Simulation summary

DFT (PBEsol) predicts that Cs (Im-3m) (+1.5% biaxial strain in the (111) plane) has a lattice parameter along the a axis of 6.037 Å, a ρ of 2.007 g/cm³, a mean NN distance of 5.126 Å, a shortest Cs–X distance (X in the first shell) of 5.126 Å, a distance from cesium to the furthest atom in its first coordination sphere of 5.263 Å and a lattice strain Δd/d0 of the (111) planes of -1.458 %. In experiments on unstrained Cs (bcc, Im-3m), a = 6.05 Å and the density is 1.87 g/cm³ (298 K).
DFT (PBEsol) gives Al2Ru (#139) (at a pressure of 20 GPa) a lattice parameter along the a axis of 3.034 Å, a unit cell dimension c of 8.170 Å, a ρ of 6.847 g/cm³, a mean NN distance of 2.516 Å, a shortest Al–X distance (X in the first shell) of 2.516 Å and a distance from aluminum to the furthest atom in its first coordination sphere of 3.034 Å. Experiment gives Al2Ru (Fddd) at ambient pressure a density of 6.206 g/cm³ (X-ray).
r2SCAN+D3(BJ) gives ordered In0.75Ga0.25Te0.375Se0.625 (#6) (-1% equibiaxial strain in (001)) a lattice parameter along the a axis of 6.982 Å, a b of 4.020 Å, a unit cell dimension c of 17.29 Å, a ρ of 5.495 g/cm³, a mean NN distance of 2.623 Å and a shortest Ga–X distance (X in the first shell) of 2.490 Å.
DFT (PBEsol) gives ordered K0.5Na0.5F (#166) a lattice parameter along the a axis of 3.495 Å, a unit cell dimension c of 17.41 Å, a ρ of 2.707 g/cm³ and a mean NN distance of 2.439 Å.
DFT (PBEsol) gives IrRu5 (#187) (ε_[1-100] = +1.6%, uniaxial) a lattice parameter along the a axis of 2.726 Å, a unit cell dimension c of 12.74 Å, a ρ of 14.26 g/cm³, a mean NN distance of 2.623 Å, a shortest Ru–X distance (X in the first shell) of 2.609 Å and a distance from ruthenium to the furthest atom in its first coordination sphere of 2.726 Å.
DFT (PBEsol) predicts that Sr2GeMnO6 (#164) (at a pressure of 3 GPa) (remark: not the ground state) has a lattice parameter along the a axis of 5.376 Å, a unit cell dimension c of 4.791 Å, a ρ of 5.521 g/cm³, a mean NN distance of 2.051 Å, a shortest Mn–X distance (X in the first shell) of 1.890 Å and a distance from manganese to the furthest atom in its first coordination sphere of 1.890 Å.
DFT (LDA) gives TaLi7O6 (#146) (ε_[0001] = +3%, uniaxial) a lattice parameter along the a axis of 5.390 Å, a unit cell dimension c of 14.83 Å, a ρ of 4.347 g/cm³, a mean NN distance of 1.886 Å, a shortest Li–X distance (X in the first shell) of 1.827 Å and a distance from lithium to the furthest atom in its first coordination sphere of 2.054 Å.
DFT (PBEsol) gives LiNiO2 (C2/m) (+4.5% biaxial strain in the (100) plane) a lattice parameter along the a axis of 4.922 Å, a b of 2.897 Å, a unit cell dimension c of 5.265 Å, a ρ of 4.679 g/cm³ and a lattice strain Δd/d0 of the (100) planes of -4.201 %. Measurements on unstrained LiNiO2 (R-3m) find a density of 4.8 g/cm³.
DFT (r2SCAN) gives NbTa5N3 (#8) a lattice parameter along the a axis of 5.290 Å, a b of 9.191 Å, a unit cell dimension c of 4.944 Å, a ρ of 14.36 g/cm³, a mean NN distance of 2.149 Å and a cell angle beta (conventional cell) of 90.03 degrees.
DFT (PBE) predicts that ScInN2 (P4/mmm) (+1.2% uniaxial strain along [110]) has a lattice parameter along the a axis of 3.261 Å, a unit cell dimension c of 4.629 Å, a ρ of 6.334 g/cm³, a mean NN distance of 2.289 Å, a shortest N–X distance (X in the first shell) of 2.289 Å and a distance from nitrogen to the furthest atom in its first coordination sphere of 2.323 Å.
DFT (PBEsol) predicts that cassiterite (tin dioxide) (+1% equibiaxial strain in (001)) has a lattice parameter along the a axis of 4.821 Å, a unit cell dimension c of 3.195 Å, a ρ of 6.741 g/cm³, a mean NN distance of 2.073 Å, a shortest O–X distance (X in the first shell) of 2.073 Å and a distance from oxygen to the furthest atom in its first coordination sphere of 2.088 Å. In the lab, unstrained SnO2 (cassiterite, P42/mnm) shows a density of 6.95 g/cm³ (single crystal). In the lab, unstrained SnO2 (tetragonal, P42/mnm) shows a = 4.737, c = 3.185 Å.
DFT (PBEsol) gives Zr4CN3 (#221) a lattice parameter along the a axis of 4.581 Å, a ρ of 7.234 g/cm³, a mean NN distance of 2.291 Å, a shortest C–X distance (X in the first shell) of 2.291 Å and a distance from carbon to the furthest atom in its first coordination sphere of 2.291 Å.
DFT (PBEsol) predicts that a sheet of MoTe2 has a lattice parameter along the a axis of 3.361 Å, a b of 6.315 Å, a mean NN distance of 2.711 Å and a distance between the outermost atomic planes of 4.103 Å.
DFT (PBE) predicts that GaSc2YN4 (#123) (-0.75% equibiaxial strain in (001)) has a lattice parameter along the a axis of 3.267 Å, a unit cell dimension c of 9.005 Å, a ρ of 5.261 g/cm³, a mean NN distance of 2.149 Å, a shortest Sc–X distance (X in the first shell) of 2.097 Å and a distance from scandium to the furthest atom in its first coordination sphere of 2.405 Å.
DFT (PBEsol) gives Na3As-type sodium antimonide (+1.5% equibiaxial strain in (0001)) a lattice parameter along the a axis of 5.383 Å, a unit cell dimension c of 9.408 Å, a ρ of 2.683 g/cm³, a mean NN distance of 3.117 Å, a shortest Sb–X distance (X in the first shell) of 3.108 Å and a distance from antimony to the furthest atom in its first coordination sphere of 3.486 Å. When unstrained Na3Sb (Na3As type, P63/mmc) is measured, the density is 2.67 g/cm³. When unstrained Na3Sb (α, hexagonal, P63/mmc) is measured, a = 5.36, c = 9.5 Å.
DFT (PBE) predicts that rutile iridium oxide has a lattice parameter along the a axis of 4.540 Å, a unit cell dimension c of 3.190 Å, a ρ of 11.32 g/cm³, a mean NN distance of 1.981 Å, a shortest O–X distance (X in the first shell) of 1.981 Å and a distance from oxygen to the furthest atom in its first coordination sphere of 2.014 Å. Experimentally, IrO2 (P42/mnm) has a = 4.49, c = 3.14 Å (rutile) and a density of 11.7 g/cm³.
DFT (PBEsol) gives nickel monosilicide (#59) (+3.6% equibiaxial strain in (010)) a lattice parameter along the a axis of 3.051 Å, a b of 3.111 Å, a unit cell dimension c of 4.846 Å, a ρ of 6.265 g/cm³, a mean NN distance of 2.350 Å and a shortest Ni–X distance (X in the first shell) of 2.350 Å. Experimentally, NiSi (Pmmn) has a = 3.021 Å (synchrotron powder XRD, on the paper's own axes). Experimentally, unstrained NiSi (Pnma) has a density of 5.99 g/cm³.
PBE+D3(BJ) predicts that AlB3N4 (P-6m2) has a lattice parameter along the a axis of 2.710 Å, a ρ of 2.248 g/cm³ and a mean NN distance of 1.564 Å.
DFT (PBE) gives tantalum pentoxide (#65) (-3% equibiaxial strain in (001)) a lattice parameter along the a axis of 3.755 Å, a b of 12.75 Å, a unit cell dimension c of 3.904 Å, a ρ of 7.849 g/cm³, a mean NN distance of 1.911 Å and a shortest O–X distance (X in the first shell) of 1.862 Å. Measurements on unstrained Ta2O5 (phase not stated) find a density of 8.2 g/cm³ (printed as specific gravity).
DFT (PBEsol) predicts that W2MoGeSi5 (#8) has a lattice parameter along the a axis of 8.513 Å, a b of 3.217 Å, a unit cell dimension c of 9.659 Å, a ρ of 9.180 g/cm³, a mean NN distance of 2.598 Å and a cell angle beta (conventional cell) of 112.2 degrees.
PBE+U predicts that MnSr2SbO6 (#139) has a lattice parameter along the a axis of 5.595 Å and a unit cell dimension c of 8.312 Å.
PBE+U gives Pb6Au4Eu (#121) a lattice parameter along the a axis of 7.908 Å and a unit cell dimension c of 10.48 Å.
PBE+U gives SrFe5O8 (P4/m) a lattice parameter along the a axis of 7.845 Å and a unit cell dimension c of 3.371 Å.
DFT (PBE) predicts that CoLa5Ge3 (#193) has a lattice parameter along the a axis of 9.035 Å and a unit cell dimension c of 7.176 Å.